First-principles data

We ran PET-MAD-S 1.6 (machine-learned potential) on rhombohedral ordered AlP0.6As0.2Sb0.2 (space group R3m, no. 160) and found that its elastic modulus C44 is 36.37 GPa, its isotropic Poisson ratio (VRH) is 0.262, its Vickers hardness (empirical model) is 5.995 GPa, its polycrystalline longitudinal sound velocity is 6.287 km/s, its polycrystalline transverse sound velocity is 3.569 km/s and its Debye temperature from elastic constants is 417.8 K. We ran hybrid DFT (HSE06) on Sc3NiGa3Si2 (space group P-62m) and found that its D(E) averaged from about 0.2 eV below to about 0.2 eV above E_F is 0.342 states/eV per atom. When LiZnSH (space group R-3m) is calculated with DFT (r2SCAN), the density is 3.005 g/cc, the average nearest-neighbor distance is 2.007 Å, the a is 3.677 Å, the cell length c is 29.84 Å and the mean distance between the lithium site and the 6 closest atoms is 2.466 Å. When monoclinic ordered Al2As0.5Sb0.5Bi (space group P2/m, no. 10) (at 1.5 gigapascals) is calculated with hybrid DFT (HSE06), the lowest zone-center optical phonon frequency (negative if imaginary) is -27.30 cm^-1. When chalcopyrite Ga0.5Al0.5As (space group I-42d, no. 122) is calculated with DFT (LDA), the calculated E_g is 1.0 eV. When cubic CoRuSc2 (space group Fm-3m, no. 225) is calculated with SOGGA11 (remark: doubtful: the average over energy may be far from the value at the Fermi level itself, and can even change the other way), the D(E) averaged from about 0.2 eV below to about 0.2 eV above E_F is 0.743 states/eV per atom. When Co4Al3Sn (space group P4/mmm) (on the lattice of Co4Al3Ge) is calculated with DFT (PBEsol), the lowest zone-center optical phonon frequency (negative if imaginary) is 114.5 cm^-1. When rhombohedral graphite (C) (space group R-3m, no. 166) (at 1 gigapascals) is calculated with r2SCAN+rVV10, the average volume per atom is 8 Å³ per atom. When C (R-3m) at ambient pressure is measured, the volume is 8.74 Å³/atom (diffraction). When triclinic GaAuTe2 (space group P1, no. 1) is calculated with PET-MAD-S 1.6 (machine-learned potential), the formation energy is -0.2 eV per atom. When hexagonal MoN (space group P63/mmc, no. 194) is calculated with vdW-DF-C09, the D(E) averaged from about 0.2 eV below to about 0.2 eV above E_F is 0.390 states/eV per atom. When cubic OsYNaH6 (space group F-43m, no. 216) is calculated with PBEsol+D3(BJ), the Hill shear modulus is 51.18 GPa, the E_VRH is 126.3 GPa, the elastic modulus C11 is 145.7 GPa, the elastic modulus C12 is 45.64 GPa and the elastic modulus C44 is 51.95 GPa. We ran DFT (r2SCAN) on cubic BiAuBa2 (space group Fm-3m, no. 225) and found that its isotropic Poisson ratio (VRH) is 0.286, its polycrystalline longitudinal sound velocity is 2.650 km/s, its polycrystalline transverse sound velocity is 1.450 km/s and its Debye temperature from elastic constants is 145.3 K. When rhombohedral La2CdSiO6 (space group R-3, no. 148) is calculated with MACE-MPA-0 (machine-learned potential), the formation energy is -2.9 eV per atom. When cubic Pb3HgSe4 (space group P-43m, no. 215) is calculated with GAM, the average volume per atom is 40 Å³ per atom. When tetragonal Ni3La2P4 (space group P-4m2, no. 115) is calculated with PET-OMat-S (machine-learned potential), the formation energy is -1.0 eV per atom. When rhombohedral CuPd (space group R-3m, no. 166) is calculated with DFT (r2SCAN), the a is 4.214 Å, the cell length c is 5.160 Å, the density is 10.67 g/cc, the average nearest-neighbor distance is 2.580 Å and the average distance between Pd and its 8 nearest neighbours is 2.580 Å. When cubic GaRhRuHf (space group F-43m, no. 216) (+1.5% (001) biaxial strain) is calculated with PET-OMat-S (machine-learned potential), the lowest zone-center optical phonon frequency (negative if imaginary) is 156.1 cm^-1. We ran DFT (PBEsol) on tetragonal AlCu3 (space group I4/mmm, no. 139) and found that its ρ_0λ within the basal plane is 7.253 10⁻¹⁶ Ω m² and its c-axis resistivity scaling figure of merit (ρ_0λ) is 7.560 10⁻¹⁶ Ω m². We ran DFT (r2SCAN) on monoclinic ZnPb3SeTe3 (space group Cm, no. 8) and found that its hole effective mass (harmonic mean over directions) is 0.374 mₑ, its Hill shear modulus is 12.31 GPa, its E_VRH is 31.55 GPa, its isotropic Poisson ratio (VRH) is 0.282 and its polycrystalline longitudinal sound velocity is 2.379 km/s. When Ga4C2SSe (space group I-4) (on the lattice of Al4C2SSe) is calculated with PBE0, the calculated direct gap E_g,dir is 2.849 eV. When TeSe3O12 (space group P2) is calculated with MACE-MPA-0 (machine-learned potential), the incompressibility is 74 GPa. When tetragonal Na2AsH (space group I4mm, no. 107) is calculated with DFT (PBEsol), the average volume per atom is 22 Å³ per atom. We ran MS1 on half-Heusler PdYSb (space group F-43m, no. 216) (-3.6% (001) biaxial strain) and found that its calculated E_g is 0.2 eV. We ran r2SCAN+D3(BJ) on cubic WVTi2 (space group Fm-3m, no. 225) and found that its average volume per atom is 16 Å³ per atom. We ran r2SCAN+rVV10 on orthorhombic MoTiTe4 (space group Pmmn, no. 59) (in the ZrMoTe4 lattice) and found that its D(E) averaged from about 0.4 eV below to about 0.4 eV above E_F is 0.653 states/eV per atom. When monoclinic La3Te2O (space group C2/m, no. 12) is calculated with r2SCAN+rVV10, the average volume per atom is 27 Å³ per atom. When NbPt2Ag (space group P4/mmm) is calculated with r2SCAN+SOC, the average volume per atom is 16 Å³ per atom. When Ca3HfZr2Sb6 (space group Cm) is calculated with DFT (r2SCAN), the D(E) averaged from about 0.4 eV below to about 0.4 eV above E_F is 0.276 states/eV per atom, the highest Gamma-point phonon wavenumber of the calculated cell is 197.6 cm^-1 and the E_mix (ref. CaZrSb2 and CaHfSb2, both R3m) is 0.119 meV per atom. When tetragonal InAuSc2 (space group P4/mmm, no. 123) is calculated with HISS, the D(E) averaged from about 0.2 eV below to about 0.2 eV above E_F is 0.357 states/eV per atom. We ran DFT (PBEsol) on monoclinic Au2BaSiSe2Te2 (space group C2, no. 5) and found that its hole effective mass (harmonic mean over directions) is 0.508 mₑ. When cubic NiCuSb (space group F-43m, no. 216) is calculated with DFT (LDA), the formation energy is -0.1 eV per atom. When rhombohedral ordered Mg0.2Hg0.8Se (space group R3m, no. 160) is calculated with SCAN+rVV10 (remark: doubtful: it includes the strain energy of another functional's geometry), the formation energy is -0.4 eV per atom.